Computed values

## tantalum trialuminide (Imm2)
DFT-PBE results
density: 6.623 g/cm³
average distance from each atom to its closest neighbor: 2.817 Å
a-axis lattice constant: 2.913 Å
unit cell dimension b: 9.200 Å
cell parameter along the c axis: 4.900 Å
mean Ta-site bond distance (CN = 12): 2.850 Å
expt.: TaAl3 (I4/mmm): density 7.02 g/cm³ (298 K)

## Ba2La3Ni3Si4 (P-62m)
DFT-PBE results
magnetic moment per atom: 0.00 μB per atom

## PtNi3Si4 (Pm), -0.5% biaxial strain in the (001) plane
MACE-MPA-0 (machine-learned potential) results
strain energy per atom: 0.480 meV per atom
average in-plane stress (σ_xx + σ_yy)/2 (tensile > 0): -1.199 GPa

## NbMo3Se8 (Pmm2), -0.75% biaxial strain in the (001) plane
r2SCAN+D3(BJ) results
longest Mo–neighbour distance in the first coordination sphere: 2.536 Å
strain perpendicular to the (001) plane: 0.256 %

## β-quartz germanium(IV) oxide
HSE06@PBE results
theoretical band gap: 5.25 eV
expt.: GeO2 (rutile, P42/mnm): band gap 4.6 eV (single crystal, spectroscopic ellipsometry)

## VSnS2Se2 (P3m1), -0.8% (0001) biaxial strain
PBE+D3(BJ) results
magnetic moment per atom: 0.17 μB per atom

## WVSi4 (P4/mmm)
r2SCAN+rVV10 results
enthalpy of formation: -0.38 eV per atom

## SrBaTi2O6 (Amm2)
DFT-r2SCAN results
theoretical band gap: 2.49 eV
expt.: Ba0.5Sr0.5TiO3 (alloy, Pm-3m): optical gap 3.2 eV (film, spin-coated at 8000 rpm on Si, annealed at 850 C, Tauc plot from reflectance)

## WMoS2Se2 (P-6m2)
DFT-r2SCAN results
m_e*: 0.50 m₀

## ilmenite-type LiNbO3 (R-3), -1.2% biaxial strain in the (10-10) plane
DFT-PBEsol results
theoretical minimum direct energy gap: 3.897 eV
expt.: unstrained LiNbO3 (R3c): smallest direct gap 4.3 eV (single crystal, 298 K, direct transition)

## Mg2Pb (Fm-3m), -1.5% biaxial strain in the (001) plane
EAM (force field) results
remark: without LO-TO splitting
top zone-centre optical mode: 161 cm^-1

## ZnBi2O6 (Pmn21), +1.2% uniaxial strain along [010]
MACE-MPA-0 (machine-learned potential) results
strain energy per atom: 0.520 meV per atom
uniaxial stress σ (positive in tension): 0.975 GPa